Simulation summary

Within r²SCAN, tetragonal GaPO4 (gallium(III) phosphate) (space group I-4, no. 82) is found to have a volume of 14.9 Å³ per atom. Experimentally, GaPO4 (P3121) has a volume of 12.74 Å³/atom (293 K, diffraction).

Within PBE+U, trigonal NaCdCrF6 (space group P-31c, no. 163) is found to have a largest spin moment on one atom of 2.910 μB.

Within MACE-MPA-0 (machine-learned potential), monoclinic GaAl2P3 (space group Cm, no. 8) is found to have an energy of formation of -0.56 eV per atom.

orthorhombic CrNbO4 (chromium orthoniobate) (space group Cmmm, no. 65) (no spin) was studied in GGA-PBE (remark: doubtful), where its density of states within about 0.4 eV of the Fermi level equals 1.043 states/eV per atom.